Calculated properties

Calculations on the (11$\bar{2}$0) AlZr$_4$C$_2$Sb surface (space group No. 187) (t$_{film}$ = 8.3 Å) with HSE yield a calculated E$_g$ of 0.0 eV.
Calculations on the $\mathrm{Fe_{Co}}$ defect (site 2 of 3) in NiCo$_3$Si$_2$ (space group No. 31) (1/12 substitution) with r²SCAN yield a density of electronic states g(E) within roughly 0.4 eV on either side of the Fermi level of 0.481 states/eV per atom, a spin polarization around the Fermi energy of -23.82 %, a total magnetic moment per cell of 11.59 μ_B and a largest single-site spin moment (m$_{max}$) of 2.428 μ_B.
With r²SCAN, we obtain for SrAg5In (space group I-4m2) a calculated E$_g$ of 0.0 eV.
Calculations on the (110) AlZr$_3$N surface (space group No. 63) (t$_{film}$ = 12.8 Å) with BEEF-vdW (remark: doubtful: it includes the strain energy of another functional's geometry) yield an E$_{surf}$ of 2.1 J/m².
Calculations on a (001) film of Au5Zn2Ga2 (about 10 Å thick (on the ordered crystal's own axes), with Cu for the outermost Au) with HSE yield a density of electronic states g(E) within roughly 0.2 eV on either side of the Fermi level of 0.226 states/eV per atom.
Calculations on the (110) surface of HfRhNiSn (space group F-43m) (4.5 Å film) with r²SCAN yield a vacuum work function of 4.1 eV.
Calculations on a film with its surfaces parallel to the (10$\bar{1}$0) planes of Al$_3$CoLa$_3$Si$_2$ (approximately 12 Å thick, indexed in the ordered unit cell, with Lu on the outermost La sites) with GGA-PBEsol yield a density of electronic states g(E) within roughly 0.2 eV on either side of the Fermi level of 0.543 states/eV per atom.
Calculations on the (11$\bar{2}$0) ordered ScTe$_{0.5}$S$_{0.5}$ surface (space group No. 194) (t$_{film}$ = 7.6 Å) with GGA-PBEsol yield an E$_{surf}$ of 1.1 J/m².
With HSE, we obtain for Se substituting for I in Na4OI2 (space group I4/mmm) (1 in 10) a calculated largest gap near E$_F$ of 3.304 eV, a calculated energy gap between occupied and unoccupied states of 0.000 eV, a total magnetic moment per cell of 1 μ_B and a largest single-site spin moment (m$_{max}$) of 0.283 μ_B.
With GGA-PBEsol, we obtain for a film with its surfaces parallel to the (100) planes of Sc$_5$SiSe$_4$ (parent-cubic {310} orientation, thickness of about 9 Å, with replacement of the outermost selenium by sulfur) a mean NN distance of 2.577 Å, a vertical distance between the top and bottom atoms of 7.630 Å and a nearest-neighbour separation between a substitutional atom and the host film of 2.598 Å.
Calculations on the $\mathrm{Li_{Si}}$ defect (site 4 of 8) in 24R-SiC (with 12.5% lithium) with TM (remark: doubtful) yield a total magnetic moment per cell of 0.500 μ_B and a largest single-site spin moment (m$_{max}$) of 0.248 μ_B.
With GGA-PBEsol, we obtain for the (110) Ag$_3$SiTe$_4$ surface (space group No. 31) (t$_{film}$ = 11.3 Å) a density of electronic states g(E) within roughly 0.2 eV on either side of the Fermi level of 0.486 states/eV per atom.
Calculations on an isolated sheet of ordered Sn$_{0.5}$Ge$_{0.5}$S$_{0.5}$Se$_{1.5}$ (space group No. 11) (number of layers: 2) with HSE12s (remark: doubtful: differences from other cells or methods may come from unequal k-meshes, smearings or other settings) yield a calculated E$_g$ of 0.9 eV.
With GGA-PBEsol, we obtain for the $\mathrm{Mg_{Al}}$ defect in 211 MAX phase AlTa$_2$C (1/8 substitution) an energy of substitution of 0.9 eV.
Calculations on Ga$_2$CuBa$_8$ (space group No. 12) with HSE yield a formation enthalpy of -0.1 eV atom⁻¹.
With r2SCAN+SOC, we obtain for Pt$_3$RhSc$_3$ (space group No. 148) (remark: doubtful: it includes the strain energy of another functional's geometry) a formation enthalpy of -1.2 eV atom⁻¹.
Calculations on the $\mathrm{Vac_{Sc}}^{0}$ defect (next to 4 Sc and 8 Y) in Sc$_3$Y$_5$ (space group No. 99) (32-atom host supercell, Y-rich regime) with HSE (remark: doubtful: it includes the strain energy of another functional's geometry) yield a defect formation energy of 2.0 eV.
Calculations on the (001) ZnIrCa$_4$ surface (space group No. 15) (t$_{film}$ = 5.5 Å) with LDA yield a vacuum work function of 1.6 eV.
Calculations on a (010) film of PtAg3 (about 8 Å thick ({110} on the underlying cubic axes), with Cu for the outermost Ag) with HISS yield a calculated E$_g$ of 0.0 eV.
With rev-vdW-DF2, we obtain for a neutral S vacancy (site 6 of 7) in Mo4S7Te (space group P3m1) (36-atom cell, from the pure elements) (remark: doubtful: it includes the strain energy of another functional's geometry) a defect formation energy of 3.3 eV.
Calculations on the (11$\bar{2}$0) Al$_2$PtSr surface (space group No. 166) (t$_{film}$ = 10.8 Å) with LDA (remark: doubtful: it includes the strain energy of another functional's geometry) yield an E$_{surf}$ of 1.3 J/m².
Calculations on rock-salt ZnO (space group No. 225) with vdW-DF-C09 yield a mean atomic volume of 10 Å^3/atom. Experiment gives ZnO (P63mc) a volume of 11.90 Å³/atom (293 K, diffraction).
Calculations on the (11$\bar{2}$0) AgIrLa$_2$ surface (space group No. 166) (t$_{film}$ = 8.4 Å) with HISS yield a density of electronic states g(E) within roughly 0.2 eV on either side of the Fermi level of 0.393 states/eV per atom.
With HSE, we obtain for the $\mathrm{Sc_{Ca}}$ defect in In$_3$Ca (space group No. 194) (1/6 substitution) a density of electronic states g(E) within roughly 0.4 eV on either side of the Fermi level of 0.429 states/eV per atom.
With r²SCAN, we obtain for PdNiPt$_2$Hf$_4$Ge$_4$ (space group No. 8) a formation enthalpy of -0.9 eV atom⁻¹.
Calculations on SnAgNb$_4$C$_2$ (space group No. 187) with r²SCAN yield a formation enthalpy of -0.4 eV atom⁻¹.
Calculations on the (110) surface of MoReS2Te2 (space group Imm2) (10.0 Å film) with vdW-DF-cx yield a CBM depth below vacuum of 4.4 eV.
Calculations on the (100) surface of Sc2V3O8 (space group C2/m) (5.0 Å film) with r2SCAN+rVV10 yield a magnetization M of 0.4 μ_B/atom.
Calculations on Sr4PoS3 (space group Pm-3m) with HSE yield an average electron effective mass of 0.38 mₑ.
With PET-OMat-S (machine-learned potential), we obtain for Pb5SSe3Te (space group I4mm) a mean atomic volume of 31 Å^3/atom.
Calculations on B19 RhMo (space group No. 51) with r²SCAN yield a density of electronic states g(E) within roughly 0.2 eV on either side of the Fermi level of 0.771 states/eV per atom and an avg. Fermi velocity v$_F$ of 5.246 10⁵ m/s.
With r2SCAN+SOC, we obtain for the (100) Ag$_2$Pd surface (space group No. 62) (t$_{film}$ = 11.5 Å) (remark: doubtful: it includes the strain energy of another functional's geometry) an E$_{surf}$ of 1.3 J/m².